Computed values

Q: What does DFT (PBEsol) give for a (10-10)-oriented trigonal TaNbN2 surface (P-3m1, No. 164) (film thickness 7.6 Å)?
A: The E_vac − E_F is 3.94 eV.

Q: What does DFT (LDA) give for a (100)-oriented monoclinic NiCu6 surface (C2/m, No. 12) (film thickness 4.2 Å)?
A: The E_vac − E_F is 5.07 eV.

Q: What does PBE+D3(BJ) give for a sheet of orthorhombic Mn4Se3Te (Amm2, No. 38) (layer number N = 1)?
A: The magnetic moment is 0.70 μ_B/atom.

Q: What does DFT (LDA) give for a sheet of monoclinic SnNbVS6 (Cm, No. 8) (layer number N = 1)?
A: The magnetic moment is 0.06 μ_B/atom.

Q: What does HSE06@PBE give for a (001)-oriented scheelite-type zirconium(IV) silicate surface (film thickness 10.5 Å)?
A: The EA is 2.46 eV.

Q: What does DFT (PBE) give for a neutral tellurium vacancy defect (next to 3 Sb) in a sheet of Bi2Sb2Se3Te3 (20-atom host supercell)?
A: The separation of the outermost nuclei along the surface normal is 7.639 Å, the average displacement of first-nearest-neighbor atoms away from the defect site is -0.063 Å and the maximum displacement of a host atom from its unrelaxed position is 0.239 Å.

Task: estimate the DFT (PBEsol) result for a neutral carbon vacancy defect (site 2 of 2) in trigonal Ti2CN (P-3m1, No. 164) (48-atom host supercell).
Answer: average displacement of first-nearest-neighbor atoms away from the defect site 0.070 Å and maximum displacement of a host atom from its unrelaxed position 0.071 Å

Q: What does DFT (r2SCAN) give for a sheet of skippenite (Bi2Se2Te) (R-3m, No. 166) (N = 3 layers)?
A: The E_vac − E_VBM is 5.66 eV.

Q: What does PBEsol+D3(BJ) give for a substitutional chlorine impurity at the oxygen site (next to 3 Mg and 3 Zn) in trigonal Mg2ZnO3 (P-3m1, No. 164) (sublattice concentration 1/12) (remark: doubtful)?
A: The net magnetic moment of the simulation cell (spin only) is 0.052 Bohr magnetons and the largest atomic spin magnetic moment is 0.006 Bohr magnetons.

Task: estimate the DFT (PBEsol) result for hexagonal titanium(II) selenide (P6_3/mmc, No. 194).
Answer: mean atomic volume 16.5 A^3/atom
In the lab, it shows a volume of 17.06 Å³/atom (diffraction).

Task: estimate the DFT (PBEsol) result for rhombohedral La2FeAlO6 (R-3, No. 148).
Answer: length of lattice vector a 5.476 Å and c 13.20 Å

Task: estimate the PBE+U result for monoclinic HgMg3Zn2S4Se2 (Cm, No. 8).
Answer: m_h* (harmonic average over directions) 0.495 m0

Q: What does MACE-MPA-0 (machine-learned potential) give for tetragonal LaSn2Pb (P4/mmm, No. 123)?
A: The mean atomic volume is 28.7 A^3/atom.

Q: What does r2SCAN+D3(BJ) give for a sheet of InGaSe2 (P63mc) (1 layer) (remark: doubtful: it includes the strain energy of another functional's geometry)?
A: The ΔH_f is -0.60 eV per atom.

Q: What does hybrid DFT (HSE06) give for a substitutional antimony impurity at the selenium site (site 1 of 3) in triclinic Sn4S5Se3 (P1, No. 1) (sublattice concentration 1/6) (remark: doubtful)?
A: The net magnetic moment of the simulation cell (spin only) is 0.000 Bohr magnetons and the largest atomic spin magnetic moment is 0.000 Bohr magnetons.

Q: What does rev-vdW-DF2 give for a sheet of orthorhombic lead monoselenide (Cmcm, No. 63) (N = 2 layers)?
A: The average distance from each atom to its closest neighbor is 2.835 Å, the separation of the outermost nuclei along the surface normal is 8.843 Å and the mean interlayer spacing ⟨d⟩ is 6.000 Å.

Q: What does DFT (PBE) give for F substituting for O (5-fold site) in Ti4O5 (I4/m) (1 in 20)?
A: The near-Fermi-level density of states (DOS, window half-width ≈ 0.4 eV) is 0.443 states/eV per atom.

Task: estimate the vdW-DF2 result for monoclinic Ni3Al4 (C2/m, No. 12) (remark: doubtful: it includes the strain energy of another functional's geometry).
Answer: ΔH_f -0.39 eV per atom

Q: What does PET-OMat-S (machine-learned potential) give for monoclinic IrCoSi2 (P2_1, No. 4) (remark: without LO-TO splitting)?
A: The ω_max(Γ) is 413 cm⁻¹.

Task: estimate the GFN1-xTB (tight binding) result for a substitutional arsenic impurity at the germanium site (site 2 of 6) in trigonal Ge3Si (P3m1, No. 156) (1.85% As-doped).
Answer: computed ε(lowest unoccupied) − ε(highest occupied) 0.000 eV

Q: What does DFT (PBEsol) give for a neutral silicon vacancy defect (site 4 of 7) in monoclinic GeSi7 (Pm, No. 6) (32-atom host supercell)?
A: The average displacement of first-nearest-neighbor atoms away from the defect site is -0.475 Å and the maximum displacement of a host atom from its unrelaxed position is 1.176 Å.

Q: What does PBE0@PBE give for a substitutional nitrogen impurity at the oxygen site (site 5 of 6) in monoclinic MgZnO2 (Cm, No. 8) (8.33% N-doped)?
A: The computed ε(lowest unoccupied) − ε(highest occupied) is 2.569 eV, the net magnetic moment of the simulation cell (spin only) is 1 Bohr magnetons and the largest atomic spin magnetic moment is 0.255 Bohr magnetons.

Q: What does MACE-MPA-0 (machine-learned potential) give for a substitutional lithium impurity at the magnesium site in hexagonal CaMg2S3O12 (P6_3/m, No. 176) (sublattice concentration 1/4)?
A: The energy of substitution is 2.44 eV.

Q: What does MACE-MPA-0 (machine-learned potential) give for a substitutional niobium impurity at the tantalum site in trigonal TaWS3Se (P3m1, No. 156) (sublattice concentration 1/4) (remark: doubtful: it includes the strain energy of another functional's geometry)?
A: The energy of substitution is -0.06 eV.